When LiTlMgGeSe4 (I-4) is calculated with r²SCAN, the formation enthalpy is -0.86 eV/atom.
We ran LDA on trigonal scandium telluride ScTe2 (P-3m1, trigonal) and found that its formation enthalpy is -0.92 eV/atom.
We ran r2SCAN+rVV10 on La3Bi5O8I4Br4 (Cmm2) and found that its formation enthalpy is -1.95 eV/atom.
We ran r²SCAN on hexagonal titanium tin nitride Ti2SnN (P63/mmc, hexagonal) and found that its formation enthalpy is -1.16 eV/atom.
When orthorhombic InZn7Mg2SbTeO16 (C2221, orthorhombic) is calculated with HSE06, the formation enthalpy is -1.67 eV/atom.
When cubic actinium iron aluminum oxide Ac2FeAlO6 (Fm-3m, cubic) is calculated with HSE06, the formation enthalpy is -3.05 eV/atom.
We ran HSE06 on SrLaPrCo2ThO8 (P4bm) and found that its formation enthalpy is -2.88 eV/atom.
When SrCu2O2 (C2/m) is calculated with r²SCAN, the formation enthalpy is -1.45 eV/atom.
When cubic thallium tantalum sulfide Tl3TaS4 (I-43m, cubic) is calculated with r2SCAN+rVV10, the formation enthalpy is -0.80 eV/atom.
When trigonal rubidium scandium oxide RbSc15O4 (P-3m1, trigonal) is calculated with r²SCAN, the formation enthalpy is -1.22 eV/atom.
We ran r²SCAN on tetragonal BeNiNb4Ta4Si2 (P4, tetragonal) and found that its formation enthalpy is -0.41 eV/atom.
We ran rev-vdW-DF2 on rhombohedral As2Te2Se (R-3m, rhombohedral) and found that its formation enthalpy is -0.06 eV/atom.
In experiments on Ti5Si3 (P63/mcm), the formation enthalpy is -590 kJ/mol (direct reaction calorimetry). When Ti5Si3 (P63/mcm) is calculated with PBEsol, the formation enthalpy is -0.83 eV/atom.
When rhombohedral Sn5Ge3O12 (R-3, rhombohedral) is calculated with r²SCAN, the formation enthalpy is -1.64 eV/atom.
Experiment gives NaOH (Cmcm) a formation enthalpy of -425.8 kJ/mol (298 K). When α-NaOH is calculated with r2SCAN+rVV10, the formation enthalpy is -1.46 eV/atom.
We ran r²SCAN on Nb3OsO (Im-3) and found that its formation enthalpy is -0.80 eV/atom.
When hexagonal barium molybdenum nitride Ba4Mo14N21 (P-6, hexagonal) is calculated with r²SCAN, the formation enthalpy is -0.76 eV/atom.
When Li3Ag14HBr18 (P31m) is calculated with r2SCAN+D4, the formation enthalpy is -0.58 eV/atom.
We ran HSEsol on monoclinic NH4Cu2Mg2Br7 (Pc, monoclinic) and found that its formation enthalpy is -0.95 eV/atom.
We ran r²SCAN on orthorhombic Ta-Rh compound TaRh2 (Pnma, orthorhombic) and found that its formation enthalpy is -0.62 eV/atom.
When rhombohedral CsAsF6 (R-3m, rhombohedral) is calculated with r²SCAN, the formation enthalpy is -2.66 eV/atom.
When orthorhombic beryllium gallium aluminum oxide BeGaAlO4 (Pnma, orthorhombic) is calculated with r²SCAN, the formation enthalpy is -2.80 eV/atom.
We ran r²SCAN on tetragonal Mn-Fe-Al compound MnFeAl4 (P4/mmm, tetragonal) (spin-restricted) and found that its formation enthalpy is -0.15 eV/atom.
When tetragonal radium titanium oxide Ra4TiO6 (I4/mmm, tetragonal) is calculated with r2SCANh, the formation enthalpy is -2.92 eV/atom.
When orthorhombic hafnium titanium oxide Hf2TiO6 (Pbca, orthorhombic) is calculated with r²SCAN, the formation enthalpy is -3.60 eV/atom.
Experiment gives Bi2Se3 (R-3m) a formation enthalpy of -33.5 kcal/mol (298 K, high-temperature calorimetry). When Bi2Se3 (P63mc) is calculated with vdW-DF3-opt2, the formation enthalpy is -0.38 eV/atom.
We ran r²SCAN on AcNi2As2 (P21/m) and found that its formation enthalpy is -0.86 eV/atom.
When Na7EuBe8GeO4(AsO4)7 (C2) is calculated with r²SCAN, the formation enthalpy is -2.14 eV/atom.
We ran r²SCAN on rhombohedral lithium silver chloride LiAgCl2 (R-3m, rhombohedral) and found that its formation enthalpy is -1.33 eV/atom.
We ran r²SCAN on monoclinic aluminum hafnium oxide Al2HfO5 (P2/m, monoclinic) and found that its formation enthalpy is -3.41 eV/atom.
When trigonal TiAlAsO6 (P321, trigonal) is calculated with r²SCAN, the formation enthalpy is -2.51 eV/atom.
When trigonal GeSbTe2I (P321, trigonal) is calculated with r2SCAN+rVV10, the formation enthalpy is -0.15 eV/atom.